- Mo4SeTe7 in Pm: WC theoretical electronic band gap 0.6 eV
- InScBN$_{3}$ in P$\bar{3}$m1: HSE06 theoretical electronic band gap 0.0 eV
- 2H-zinc sulfide, +1.5% uniaxial strain parallel to [0001]: GW (G0W0 from PBEsol) theoretical electronic band gap 3.3 eV; vs lab value: unstrained ZnS (2H, P63mc): band gap = 3.91 eV (2 K, gap at Gamma)
- AlGa$_{2}$N$_{3}$ in P6$_{3}$mc, ε$_{biax}$ = -1% in the (10$\bar{1}$0) plane: PBEsol theoretical electronic band gap 2.6 eV; vs lab value: AlGa2N3 (alloy, P63mc): band gap = 4.09 eV (film, photoluminescence peak)
- Ge$_{2}$As$_{2}$Te$_{5}$ in P$\bar{3}$m1, +2.4% equibiaxial strain in (0001), other strain components zero: HSEsol theoretical electronic band gap 0.5 eV
- Cd4SeTe3 in Pmm2, -4.5% biaxial strain in the (100) plane, other dimensions held: WC theoretical electronic band gap 0.6 eV
- TiSnPb$_{2}$O$_{6}$ in Fm$\bar{3}$m, pressure: 3 GPa: r2SCAN+SOC theoretical electronic band gap 2.8 eV
- strontium cerate in P3m1: HSE06 theoretical electronic band gap 3.4 eV
- B1 Ga2 N4 Y1 in Pm, #6: mBJ theoretical electronic band gap 2.1 eV
- NbScLi$_{4}$N$_{4}$ in P2/m, -1% uniaxial strain parallel to [100]: PBEsol theoretical electronic band gap 0.9 eV
- AuCs$_{2}$PI$_{6}$ in P4/mmm: optB86b-vdW theoretical electronic band gap 0.0 eV
- PHF$_{2}$ in P2$_{1}$2$_{1}$2$_{1}$, ε$_{biax}$ = -1% in the (001) plane: r2SCAN+D3(BJ) theoretical electronic band gap 3.3 eV
- MgCd2Zn3O6 in C222, +1% biaxial strain in the (010) plane: HSE06@PBE theoretical electronic band gap 2.0 eV
- MgZnSSe in Pmm2: r2SCANh theoretical electronic band gap 3.1 eV
- Sn$_{2}$Ge$_{2}$SeTe$_{3}$ in Cm, +0.8% uniaxial strain parallel to [001]: HSE06@PBE theoretical electronic band gap 0.6 eV
- ordered In$_{0.4}$Al$_{0.6}$As in R3m: HSEsol theoretical electronic band gap 1.5 eV
- CuAu-I-type GaSb$_{0.5}$As$_{0.5}$, ε$_{biax}$ = +1.5% in the (100) plane: B3LYP (remark: doubtful: the run may have ended in a false, metastable or unconverged electronic or spin state) theoretical electronic band gap 0.3 eV; vs lab value: unstrained GaSb0.5As0.5 (alloy, F-43m): band gap = 0.81 eV
- SnSi$_{5}$C$_{2}$Ge$_{4}$ in Pm: WC theoretical electronic band gap 0.0 eV
- NiCo$_{2}$Si$_{6}$ in P$\bar{3}$m1, pressure: 6 GPa: LDA theoretical electronic band gap 0.0 eV
- ordered Si$_{0.5}$Ge$_{0.5}$ in P6$_{3}$mc, relaxed from P63mc: B3LYP theoretical electronic band gap 1.4 eV; vs lab value: Si0.5Ge0.5 (alloy, amorphous): optical gap = 1.43 eV (film, hydrogenated a-Si,Ge:H, about 50 at.% Ge, magnetron sputtered, Tauc plot)
- Ga$_{3}$In$_{3}$P$_{4}$Sb$_{2}$ in Cm: r2SCAN theoretical electronic band gap 0.6 eV
- K3RbSeTe4 in Imm2, -1% biaxial strain in the (001) plane: HSE06 theoretical electronic band gap 1.2 eV
- gamma-nickel orthosilicate, spin-polarized, FM: B3LYP theoretical electronic band gap 4.4 eV
- AlAuAsCl in R3m: PBE theoretical electronic band gap 0.9 eV
- PdCoNiMn in P4mm: PBEsol theoretical electronic band gap 0.0 eV
- Ga$_{3}$Sc$_{2}$YN$_{6}$ in C2/m: PBEsol theoretical electronic band gap 0.0 eV
- Al$_{2}$YLaO$_{6}$ in R32: PBE0@PBE theoretical electronic band gap 7.4 eV
- ZnMgSi$_{2}$O$_{6}$ in C2/c: rSCAN theoretical electronic band gap 4.7 eV
- Bi$_{2}$Mg$_{2}$Sr in P$\bar{3}$m1, -2.4% uniaxial strain parallel to [11$\bar{2}$0]: PBE0@PBE theoretical electronic band gap 1.7 eV
- FeCeSi in P4/nmm: r2SCAN+rVV10 theoretical electronic band gap 0.0 eV
- TaNS in C2/m: HSE06@PBE theoretical electronic band gap 2.1 eV
- ordered Zr$_{0.5}$Ti$_{0.5}$Si$_{2}$ in F222, ε$_{biax}$ = +1.6% in the (010) plane: PBE theoretical electronic band gap 0.0 eV